DFT results

trigonal GaAlP$_2$ (space group P3m1) (at 5 GPa) was studied in GFN1-xTB (tight binding), where its cell volume per atom equals 20.6 Å³/atom.

In3PAsSb (space group P3m1) was studied in RPBE, where its cell volume per atom equals 32.0 Å³/atom.

Within MACE-MPA-0 (machine-learned potential), cubic Pb$_2$FeI$_6$ (space group Fm$\bar{3}$m) is found to have a cell volume per atom of 35.8 Å³/atom.

orthorhombic SrMnCO$_2$ (space group Pmmm) (uniaxial [100] strain of -1%) was studied in PET-OMat-S (machine-learned potential), where its cell volume per atom equals 12.5 Å³/atom.

cubic LiV$_2$O$_4$ (space group Fd$\bar{3}$m) (biaxially strained by -0.75% in the (001) plane) was studied in r²SCAN, where its cell volume per atom equals 9.8 Å³/atom. Experiment gives unstrained LiV2O4 (Fd-3m) a volume of 10.00 Å³/atom (295 K, diffraction).

Within SevenNet-l3i5 (machine-learned potential), orthorhombic MnFe$_2$Pt$_3$Ni$_6$ (space group Pmm2) is found to have a cell volume per atom of 12.4 Å³/atom.

Within GGA-PBEsol, cubic LaAlO$_3$ (space group Pm$\bar{3}$m) (biaxially strained by -1.5% in the (001) plane) is found to have a cell volume per atom of 10.6 Å³/atom. In experiments on unstrained LaAlO3 (Pm-3m), the volume is 11.08 Å³/atom (diffraction).

Ta3Nb5 (space group Pmmm) was studied in LDA, where its cell volume per atom equals 17.2 Å³/atom.

cinnabar-type CdTe (biaxially strained by -0.75% in the (0001) plane) was studied in Stillinger-Weber (force field), where its cell volume per atom equals 32.2 Å³/atom. Experimentally, unstrained CdTe (F-43m) has a volume of 34.01 Å³/atom (diffraction).

Within MACE-MPA-0 (machine-learned potential), cubic Mn$_5$Co$_3$ (space group Im$\bar{3}$m) is found to have a cell volume per atom of 11.8 Å³/atom.

Within PW91, Ag (space group Fm-3m) is found to have a cell volume per atom of 18.0 Å³/atom. When it is measured, the volume is 17.06 Å³/atom (diffraction).

Within GGA-PBE, tetragonal PtNiGeSi (space group P4mm) (biaxially strained by +1.5% in the (010) plane) is found to have a cell volume per atom of 14.3 Å³/atom.

Within GGA-PBE, TbFe₄B₄ (space group P4₂/n) is found to have a cell volume per atom of 10.2 Å³/atom.

Within LDA, monoclinic ZrVSe$_4$ (space group Pc) is found to have a cell volume per atom of 20.8 Å³/atom.

Within GGA-PBE, hexagonal DyV$_6$P$_6$ (space group P6/mmm) is found to have a cell volume per atom of 13.9 Å³/atom.

hexagonal CuCo$_3$ (space group P$\bar{6}$m2) was studied in GGA-PBE, where its cell volume per atom equals 11.1 Å³/atom.

Within GGA-PBE, tetragonal TiSiO$_4$ (space group I4$_1$md) is found to have a cell volume per atom of 9.3 Å³/atom.

Within LDA, M-YTaO$_4$ (space group C2/c) is found to have a cell volume per atom of 11.7 Å³/atom. Experiment gives YTaO4 (P2/c) a volume of 12.22 Å³/atom (diffraction).

cubic CaSnO$_3$ was studied in GGA-PBE, where its cell volume per atom equals 13.6 Å³/atom. As measured, it has a volume of 10.97 Å³/atom (diffraction).

trigonal SiC (space group P3m1) was studied in GGA-PBE, where its cell volume per atom equals 10.6 Å³/atom. In experiments on SiC (R3m), the volume is 10.36 Å³/atom (diffraction).

Within rigid-ion Morse (force field), orthorhombic Ba$_3$ZrTi$_2$O$_9$ (space group Cmm2) (biaxially strained by +1.6% in the (100) plane) (remark: doubtful) is found to have a cell volume per atom of 13.8 Å³/atom.

Within GGA-PBE, hexagonal InCuSc$_2$O$_4$ (space group P$\bar{6}$m2) is found to have a cell volume per atom of 13.9 Å³/atom.

Within rVV10, trigonal GeBi$_2$Sb$_2$S$_7$ (space group P3m1) is found to have a cell volume per atom of 25.1 Å³/atom.

Within PET-OMat-S (machine-learned potential), orthorhombic Ni$_2$InBi (space group Pmn2$_1$) (uniaxial [010] strain of +1.2%) is found to have a cell volume per atom of 17.8 Å³/atom.